Calculated properties

ordered Mg₀.₅Zn₀.₅Se₀.₇₅Te₀.₂₅ [Cm, monoclinic] by HSE06 => lattice constant a 13.87 Å, unit cell dimension b 4.209 Å, lattice constant c 7.309 Å, D_calc 4.294 g/cc, mean distance to the closest neighbouring atom 2.523 Å, lattice parameter β (conventional cell) 99.68 degrees
MgCu2O3 [Pmmn], P substituting for Mg, 1 in 8 by PBEsol => substitutional energy 2.3 eV
Zr7P4 [P-1], Se substituting for P (site 4 of 4), 1 in 16 by HSE06 => density of states within about 0.4 eV of the Fermi energy 0.463 states/eV per atom
ZnSbTe2Cl [C2/m] by HSE06 => heat of formation -0.4 eV per atom
YFe2BSi [I4mm], (100) surface, 7.4 Å film by PBEsol => theoretical band gap 0.0 eV
AuNaO₈S₂ [P2₁/c, monoclinic] by PBEsol (remark: doubtful) => theoretical largest gap near EF 2.690 eV
Al₂Sc₉Zr [P4/mmm, tetragonal], Ge on the Al site (GeAl), 1 in every 4 substituted by v2-sregTM => density of states within about 0.4 eV of the Fermi energy 1.345 states/eV per atom
C₃Ti₂W₂ [C2/m, monoclinic], (001) surface plane, 15.4 Å thick by MACE-MPA-0 (machine-learned potential) => E_surf 2.8 J m⁻²
La₂O₇Ti₂ [C2/m, monoclinic] by PBEsol => heat of formation -3.3 eV per atom
CuAu-ordered CuInS₂, Ga on the In site (GaIn), 1 in every 8 substituted by HSE06 => substitutional energy -0.3 eV
ordered TaW₀.₅Mo₀.₅S₄ [P3m1, trigonal], neutral antisite Mo on the Ta sublattice (MoTa) (site 1 of 2), 48-atom supercell, referenced to the pure elements by r2SCAN+SOC (remark: doubtful: it includes the strain energy of another functional's geometry) => formation energy 0.5 eV
KNaCd2Sb2 [P-3m1], (11-20) surface, 4.8 Å film by PBEsol => E_surf 0.4 J m⁻²
GaPd₂Sr₂ [Fdd2, orthorhombic], (100) surface plane, 5.1 Å thick by r²SCAN (remark: doubtful: it includes the strain energy of another functional's geometry) => E_surf 0.9 J m⁻²
Hf5Zr3N4 [Cm] by r2SCAN+SOC => theoretical band gap 0.0 eV
CuO [P4₂/mmc, tetragonal] by HSE06 => density of states within about 0.4 eV of the Fermi energy 0.385 states/eV per atom, VRH shear modulus G 19.01 GPa, isotropic Young's modulus in the Voigt–Reuss–Hill (VRH) scheme 54.82 GPa, C11 195.7 GPa, C12 108.4 GPa, C13 127.0 GPa; vs measured: CuO (C2/c): shear modulus = 47 GPa (polycrystal, measured elastic data extrapolated to full density), Young's modulus = 125 GPa (polycrystal, measured elastic data extrapolated to full density)
IrMo₃RuW₃ [R3, rhombohedral] by HISS => density of states within about 0.4 eV of the Fermi energy 0.693 states/eV per atom
Sr2ZnGe2OS6 [P-421m] by SevenNet-0 (machine-learned potential) => VRH shear modulus G 19.43 GPa, isotropic Young's modulus in the Voigt–Reuss–Hill (VRH) scheme 50.26 GPa, C11 70.30 GPa, C12 29.96 GPa, C13 24.64 GPa, C33 66.75 GPa
In3Ga2Al3As8 [P222], neutral As-on-Al antisite (site 2 of 2), 32-atom cell by r²SCAN => mean radial displacement of the defect's first coordination shell (positive outward) 0.140 Å, maximum host-atom displacement 0.143 Å
Au₃Zn [P6̄m2, hexagonal], (112̄0) surface plane, 7.3 Å thick by LDA => work function Φ 4.7 eV
Fr₂I₅Na₃ [C2/m, monoclinic] by r²SCAN => lattice constant a 17.49 Å, unit cell dimension b 5.021 Å, lattice constant c 12.45 Å
AuTlSb [Pna21] by HSE06 => heat of formation -0.1 eV per atom
CaLa₄N₄ [I4/m, tetragonal], (001) surface plane, 7.9 Å thick by r2SCAN+SOC (remark: doubtful: it includes the strain energy of another functional's geometry) => E_surf 0.6 J m⁻²
rock-salt CaSe by vdW-DF3-opt2 => volume per atom 25 Å³/atom
Cd₄HgMg₂Se₇ [R3m, rhombohedral], neutral vacancy on the Mg sublattice (VMg) (site 2 of 2), 42-atom supercell, referenced to the pure elements by r²SCAN => formation energy 5.5 eV
BaPd2Ga [Pmmn] by PBEsol => heat of formation -0.7 eV per atom
LaO₄Sb [C2/c, monoclinic], (001) surface plane, 4.1 Å thick by PBEsol => ionization potential 5.6 eV
Pt₃RuY₄ [P4/mmm, tetragonal], (110) surface plane, 9.7 Å thick by r2SCAN+SOC => work function Φ 3.4 eV
YV4Fe8 [I4/mmm], neutral Fe vacancy (site 1 of 2), 26-atom cell by PBEsol (remark: doubtful) => density of states within about 0.4 eV of the Fermi energy 1.206 states/eV per atom, spin polarization around the Fermi energy -3.75 %, total magnetization of the cell 13.18 μ_B, maximum spin magnetic moment on a single atom 1.488 μ_B
MoRe₂Ti₅ [Pmm2, orthorhombic] by HSEsol => density of states within about 0.4 eV of the Fermi energy 0.808 states/eV per atom, mixing enthalpy with respect to Pmm2 Ti₅Mo₃ and Pmm2 Ti₅Re₃ -22.23 meV atom⁻¹
CrB-type SiZr, Cd on the Zr site (CdZr), Cd doping level: 8.33% by PBEsol => density of states within about 0.4 eV of the Fermi energy 0.389 states/eV per atom
AuBiMg₂Pd₄ [R3̄m, rhombohedral], (112̄0) surface plane, 9.1 Å thick by PBEsol => work function Φ 4.3 eV
Al₂Mg₃Pd₄ [P3̄m1, trigonal] by rev-vdW-DF2 => theoretical band gap 0.0 eV